1. PdPTe [Cm], +1% [100] uniaxial strain: DFT (LDA) lattice constant a 6.976 Å, lattice constant b 3.617 Å, lattice constant c 4.585 Å, density 7.622 g/cm³, mean distance to the nearest neighbour 2.466 Å, shortest distance from Te to its first shell of neighbours 2.632 Å
2. GaB7N4P4 [Pmm2], at 1 GPa: PBE+D3(BJ) lattice constant a 5.880 Å, lattice constant b 6.428 Å, lattice constant c 5.115 Å, density 2.794 g/cm³, mean distance to the nearest neighbour 1.595 Å, shortest distance from B to its first shell of neighbours 1.439 Å
3. TaWSe2Te2 [P-6m2]: rev-vdW-DF2 lattice constant a 3.486 Å, lattice constant c 13.48 Å, density 9.104 g/cm³, mean distance to the nearest neighbour 2.673 Å, shortest distance from Se to its first shell of neighbours 2.615 Å, longest distance from Se to its first shell of neighbours 2.615 Å
4. Sn₅SSe₂Te₂ [Imm2], (100) plane strained biaxially by +2%: DFT-PBEsol lattice constant a 4.210 Å, lattice constant b 6.196 Å, lattice constant c 21.80 Å, density 6.068 g/cm³, mean distance to the nearest neighbour 2.932 Å, shortest distance from S to its first shell of neighbours 2.819 Å
5. Li3AuNi2O4 [Fddd]: PBE+U lattice constant a 6.513 Å, lattice constant b 7.532 Å, lattice constant c 19.05 Å
6. Tl₄Ni₆B [P6₃/mmc]: DFT-PBE lattice constant a 5.410 Å, lattice constant c 13.63 Å
7. AlGa₂InO₆ [Cm]: DFT-PBE lattice constant a 12.52 Å, lattice constant b 3.130 Å, lattice constant c 6.067 Å, density 5.421 g/cm³, mean distance to the nearest neighbour 1.898 Å, β of the conventional cell 103.6 °
8. WTaS₃Te [P3m1]: rev-vdW-DF2 lattice constant a 3.336 Å, lattice constant c 12.60 Å, density 8.047 g/cm³, mean distance to the nearest neighbour 2.502 Å
9. Co₃Fe₃Mn₂ [Pmm2], +1.2% [100] uniaxial strain: DFT-PBEsol (remark: doubtful) lattice constant a 2.462 Å, lattice constant b 7.770 Å, lattice constant c 4.214 Å, density 9.358 g/cm³, mean distance to the nearest neighbour 2.388 Å, shortest distance from Fe to its first shell of neighbours 2.377 Å
10. cubic PbCsCl₃, (111) plane strained biaxially by -1.6%: DFT-PBEsol lattice constant a 5.597 Å, density 4.233 g/cm³, mean distance to the nearest neighbour 3.020 Å, shortest distance from Cl to its first shell of neighbours 2.798 Å, longest distance from Cl to its first shell of neighbours 2.798 Å, strain normal to the (111) plane 2.276 % [experiment: unstrained PbCsCl3 (cubic perovskite, Pm-3m): density 4.168 g/cm³ (323 K, X-ray density); unstrained PbCsCl3 (perovskite, Pm-3m): a = 5.605 Å (high-temperature form, above 47 C)]
11. PdFeSi₄ [R3̄m]: DFT-r2SCAN lattice constant a 3.749 Å, lattice constant c 20.94 Å, density 5.367 g/cm³, mean distance to the nearest neighbour 2.303 Å, shortest distance from Si to its first shell of neighbours 2.224 Å, longest distance from Si to its first shell of neighbours 2.731 Å
12. In6PAs4Sb [R3], +0.5% uniaxial strain along [1-100]: DFT-PBE lattice constant a 7.626 Å, lattice constant c 21.62 Å, density 5.242 g/cm³, mean distance to the nearest neighbour 2.659 Å, shortest distance from As to its first shell of neighbours 2.678 Å, longest distance from As to its first shell of neighbours 2.706 Å
13. orthorhombic PdS₂, (001) plane strained biaxially by -1.5%: rev-vdW-DF2 lattice constant a 5.433 Å, lattice constant b 5.507 Å, lattice constant c 7.605 Å, density 4.978 g/cm³, mean distance to the nearest neighbour 2.176 Å, shortest distance from S to its first shell of neighbours 2.103 Å [experiment: PdS2 (Pbca): a = 5.46, b = 5.541, c = 7.531 Å (powder, on the paper's own axes); unstrained PdS2 (orthorhombic, Pbca): density 4.71 g/cm³]
14. Nb₂Bi₂PbO₉ [I4/mmm]: PBE+D3(BJ) lattice constant a 3.925 Å, lattice constant c 24.68 Å, density 8.344 g/cm³, mean distance to the nearest neighbour 2.113 Å [experiment: a = 3.887, c = 25.53 Å (diffraction)]
15. Co₂Ge [Pnma], -2.25% [100] uniaxial strain: DFT-PBE lattice constant a 4.924 Å, lattice constant b 3.856 Å, lattice constant c 7.258 Å, density 9.181 g/cm³, mean distance to the nearest neighbour 2.377 Å, shortest distance from Co to its first shell of neighbours 2.361 Å [experiment: Co2Ge (orthorhombic Co2Si-type, Pnma): a = 5.02, b = 3.82, c = 7.26 Å (XRD, on the paper's own axes); unstrained Co2Ge (hexagonal, P63/mmc): density 8.91 g/cm³]
16. Pd₂GeSi [Pmc2₁]: DFT-PBEsol lattice constant a 3.513 Å, lattice constant b 6.158 Å, lattice constant c 5.623 Å, density 8.560 g/cm³, mean distance to the nearest neighbour 2.453 Å, shortest distance from Pd to its first shell of neighbours 2.420 Å
17. GeSi2C2Sn [P3m1], -0.8% uniaxial strain along [11-20]: DFT-PBEsol lattice constant a 3.484 Å, lattice constant c 17.57 Å, density 4.907 g/cm³, mean distance to the nearest neighbour 2.034 Å, shortest distance from C to its first shell of neighbours 1.863 Å, longest distance from C to its first shell of neighbours 2.170 Å
18. WReS4 [P-3m1]: PBE+D3(BJ) lattice constant a 3.148 Å, lattice constant c 23.96 Å, density 8.048 g/cm³, mean distance to the nearest neighbour 2.400 Å
19. HfSiO4 [I-4m2]: DFT (LDA) lattice constant a 3.682 Å, lattice constant c 9.739 Å, density 6.805 g/cm³, mean distance to the nearest neighbour 1.818 Å, shortest distance from Si to its first shell of neighbours 1.736 Å, longest distance from Si to its first shell of neighbours 1.864 Å [experiment: HfSiO4 (tetragonal, I41/amd): density 7 g/cm³ (298 K)]
20. MnCdTe₂ [P3m1], under 1.5 GPa: DFT-PBEsol lattice constant a 4.455 Å, lattice constant c 7.219 Å, density 5.654 g/cm³, mean distance to the nearest neighbour 2.692 Å, mean distance from the Mn site to its 4 nearest neighbours 2.678 Å
21. Rb2K3Cl5 [C2/m], +2.4% biaxial strain in the (010) plane: DFT-PBEsol lattice constant a 16.48 Å, lattice constant b 5.244 Å, lattice constant c 6.744 Å, density 2.757 g/cm³, mean distance to the nearest neighbour 3.248 Å, shortest distance from Rb to its first shell of neighbours 3.302 Å
22. Ti₃HfSi₄ [Pmmm], under 5 GPa: DFT-r2SCAN lattice constant a 3.665 Å, lattice constant b 3.812 Å, lattice constant c 8.374 Å, density 6.166 g/cm³, mean distance to the nearest neighbour 2.644 Å, shortest distance from Hf to its first shell of neighbours 2.644 Å
23. corundum-type Ga₂O₃, under 6 GPa: DFT-PBE lattice constant a 5.013 Å, lattice constant c 13.46 Å, density 6.375 g/cm³, mean distance to the nearest neighbour 1.933 Å, shortest distance from Ga to its first shell of neighbours 1.933 Å, longest distance from Ga to its first shell of neighbours 2.084 Å [experiment: Ga2O3 (corundum, R-3c) at ambient pressure: density 6.44 g/cm³ (calculated from unit cell); Ga2O3 (α (corundum type), R-3c) at ambient pressure: a = 4.979, c = 13.429 Å (297 K, X-ray diffraction)]
24. TiHfPb₂S₆ [Pmm2], under 2 GPa: DFT-PBE lattice constant a 4.826 Å, lattice constant b 9.559 Å, lattice constant c 5.188 Å, density 5.781 g/cm³, mean distance to the nearest neighbour 2.445 Å, shortest distance from Ti to its first shell of neighbours 2.151 Å